Simulation summary

θ-Al2O3 (space group C2/m), (100) surface, 11.6 Å film
functional: DFT-PBEsol
E_vac − E_VBM: 6.99 eV

MgHfB4 (space group Pmmm), neutral H(i), 24 atoms per supercell
functional: DFT-r2SCAN
mean density of states in a window of roughly ±0.4 eV centred on E_F: 0.177 states/eV per atom

VZn3 (space group Pm-3m), neutral v(V), V-rich environment, 32 atoms per supercell
functional: DFT-PBEsol
formation energy E_f: 1.45 eV

thorium triselenide (space group P2_1/m)
functional: r2SCAN+D3(BJ)
remark: doubtful
hole eff. mass (directional harmonic avg.): 1.292 m0

MgTi2O4 (space group I4_1/amd), neutral V(Mg), 28 atoms per supercell
functional: DFT-r2SCAN
mean radial shift ⟨Δr⟩ of the defect's first neighbours (negative if inward): 0.117 Å
maximum displacement of a host atom from its unrelaxed position: 0.117 Å

TaMoS4 (space group Pm), atomically thin sheet, 2 layers thick
functional: r2SCAN+rVV10
work function Φ: 6.12 eV

rock-salt titanium nitride (space group Fm-3m), (110) facet, 7.4 Å thin film
functional: DFT-PBE
remark: doubtful: it includes the strain energy of another functional's geometry
surface formation energy: 2.73 J/m^2

NiIrSi2 (space group Pmn2_1), (100) facet, 5.2 Å thin film
functional: DFT-PBEsol
work function Φ: 4.88 eV

SnPbSi10Ge12 (space group P1), neutral V(Ge) (site 6 of 12), 24-atom supercell, referenced to the pure elements
functional: DFT-PBE
formation energy E_f: 2.27 eV

Nb6AsP5 (space group Cm)
functional: DFT-PBE
lattice parameter a: 11.98 Å
unit cell dimension b: 3.375 Å
c: 10.06 Å

GST124 (space group R-3m), (10-11) facet, 3.8 Å thin film
functional: DFT-r2SCAN
work function Φ: 4.98 eV

orthorhombic lead(II) fluoride, (001) facet, 15.7 Å thin film
functional: RPBE
E_vac − E_VBM: 6.32 eV

BaTe3 (space group P-421m), (100) surface, 4.0 Å film
functional: DFT-HSE06
E_vac − E_VBM: 4.80 eV

anatase (titanium dioxide), (110) facet, 8.0 Å thin film
functional: DFT-HSE06
theoretical energy gap: 4.14 eV
lab value: bulk TiO2 (anatase, I41/amd): band gap 3.29 eV

LaIrP (space group I4_1md), Se(P), 1 out of 10
functional: DFT-PBE
mean density of states in a window of roughly ±0.4 eV centred on E_F: 0.582 states/eV per atom

Ta2VC3 (space group I4/mmm)
functional: DFT-PBE
lattice parameter a: 3.108 Å
c: 13.23 Å
crystallographic density D_x: 11.66 g/cc
average nearest-neighbor distance ⟨d_NN⟩: 2.152 Å
minimum interatomic distance: 2.123 Å

TaNb3 (space group Fm-3m), (110) surface, 9.4 Å film
functional: DFT-PBE
average nearest-neighbor distance ⟨d_NN⟩: 2.774 Å
film thickness measured between the outermost atomic centers: 6.847 Å
minimum interatomic distance: 2.763 Å

PtAu (space group R-3m), (10-10) surface, 6.6 Å film
functional: DFT-PBE
remark: doubtful
mean density of states in a window of roughly ±0.2 eV centred on E_F: 0.874 states/eV per atom

Mo2Se3Te, atomically thin sheet
functional: DFT-PBE
hole eff. mass (directional harmonic avg.): 0.657 m0

PtAgCu2 (space group Pmm2), (110) facet, 8.8 Å thin film
functional: DFT-r2SCAN
remark: doubtful
mean density of states in a window of roughly ±0.2 eV centred on E_F: 0.383 states/eV per atom

Sb4S3Te3, Br(Te) (site 1 of 3) in a sheet, 1 out of 6
functional: DFT-HSE06
remark: doubtful
total magnetization of the cell: 0.498 μ_B
maximum site-projected spin moment: 0.044 μ_B

ScAlN2 (space group R-3m), (10-10) facet, 3.5 Å thin film
functional: DFT (LDA)
average nearest-neighbor distance ⟨d_NN⟩: 1.935 Å
film thickness measured between the outermost atomic centers: 2.279 Å
minimum interatomic distance: 1.864 Å

rock-salt lead(II) sulfide, (001) facet, 5.9 Å thin film
functional: DFT (LDA)
average nearest-neighbor distance ⟨d_NN⟩: 2.641 Å
film thickness measured between the outermost atomic centers: 2.800 Å
minimum interatomic distance: 2.641 Å

Na4Mg2Se3S (space group Fmm2)
functional: DFT-PBEsol
crystallographic density D_x: 2.529 g/cc
average nearest-neighbor distance ⟨d_NN⟩: 2.677 Å
lattice parameter a: 9.018 Å
unit cell dimension b: 9.031 Å
c: 13.21 Å
average bond length from Se to its 6 closest atoms: 2.783 Å

ZrTi3O8 (space group Cmmm), (100) facet, 9.7 Å thin film
functional: DFT-r2SCAN
surface formation energy: 1.02 J/m^2

MgTiB4 (space group Immm)
functional: PET-MAD-S 1.6 (machine-learned potential)
aggregate shear-wave velocity V_S: 6.521 km/s
Debye temperature derived from elastic moduli: 1024 K

Si2CGe (space group Pmn2_1), neutral V(Si) (4-fold site), 32 atoms per supercell
functional: optB88-vdW
mean density of states in a window of roughly ±0.4 eV centred on E_F: 0.094 states/eV per atom

wurtzite gallium phosphide (space group P6_3mc), (11-20) facet, 3.8 Å thin film
functional: optB88-vdW
E_vac − E_VBM: 5.82 eV
lab value: GaP (F-43m): ionisation energy 6 eV (approximate)

O1-cobalt dioxide, N(O), 1 out of 18
functional: r2SCAN+D3(BJ)
mean density of states in a window of roughly ±0.4 eV centred on E_F: 0.616 states/eV per atom
spin polarisation of the electronic states near the Fermi level: -75.79 %
total magnetization of the cell: 8 μ_B
maximum site-projected spin moment: 0.745 μ_B

sphalerite (zinc sulphide), (110) facet, 7.6 Å thin film
functional: DFT (LDA)
E_vac − E_VBM: 6.27 eV
lab value: ionisation energy 7.5 eV ((110) face, photoemission)

Sn2Ge3Se2S3 (space group Cm)
functional: DFT-PBEsol
average bond length from S to its 6 closest atoms: 2.853 Å

byströmite (magnesium antimonate), (100) facet, 9.5 Å thin film
functional: DFT-r2SCAN
E_vac − E_CBM: 6.30 eV